Calculated properties

Task: estimate the r2SCAN meta-GGA result for Cu2SmSn2 (space group No. 129).
Answer: volume 20.6 Å³/atom

Q: What does r²SCAN+rVV10 give for C20F8I2O2 (space group No. 14)?
A: The volume is 12.7 Å³/atom.
When it is measured, the volume is 13.07 Å³/atom (100 K, diffraction).